Simulation summary

Mn6AlGaC2 (Fm-3m), +1.6% axial strain in the [111] direction / LDA / total magnetic moment per atom 0.75 μB/atom
BaNaSi4 (P2/m) / LDA / theoretical E_g 0.00 eV
Cd4S2SeTe (P4mm) / MACE-MPA-0 (machine-learned potential) (remark: doubtful: it includes the strain energy of another functional's geometry) / ΔE_f -0.42 eV per atom
Ba2ZrTiO6 (Amm2) / PBEsol / volume 13.8 Å³/atom
NbTiGe2Si2 (F222) / PBE / volume 15.4 Å³/atom
corundum-type In2O3 (R-3c) / LAK (remark: doubtful) / directionally averaged hole effective mass (harmonic mean) 1.694 m0
BiSbTe3, two-dimensional crystal / HSEsol (remark: doubtful) / ionisation energy 5.44 eV
layered hexagonal ScN / PET-OMat-S (machine-learned potential) (remark: without LO-TO splitting) / highest Γ-point phonon frequency 492 cm^-1; vs expt.: ScN (Fm-3m): highest zone-centre phonon = 340.7 cm⁻¹ (film, spectroscopic ellipsometry)
3C-Ag / optB88-vdW / volume 17.8 Å³/atom; vs expt.: volume = 17.06 Å³/atom (diffraction)
Ti7IrSi8 (Pm), under biaxial strain of +0.5% in the (001) plane / PBEsol / longest Ti bond length in the first coordination shell 2.730 Å / relative change in the (001) interplanar spacing -0.499 %
Ag3Au (Pm-3m), cell parameters taken from Ag3In / PET-OMAD-S (machine-learned potential) (remark: without LO-TO splitting) / highest Γ-point phonon frequency 142 cm^-1
ZrWN2 (P-6), under biaxial strain of -1% in the (0001) plane / r²SCAN / density of states within about 0.4 eV of the Fermi energy 0.149 states/eV per atom / E(ε) − E(0) 4.840 meV per atom / average in-plane normal stress (+ tensile, − compressive) -6.340 GPa
Fe3WO6 (P-1) / PBE+U / lattice parameter a 6.198 Å / unit-cell edge length b 6.214 Å / cell length c 6.218 Å
Ti4InAlN2 (P-6m2) / MACE-MPA-0 (machine-learned potential) / lowest q = 0 optical phonon frequency ν_opt (minus sign if imaginary) 78.51 cm^-1
CdMnSe2 (Cm), +2.25% axial strain in the [001] direction / PBEsol / volume 26.0 Å³/atom
ordered Hg0.375Zn0.625S (Pm), +1% axial strain in the [010] direction / PBE / CBM effective mass 0.13 m0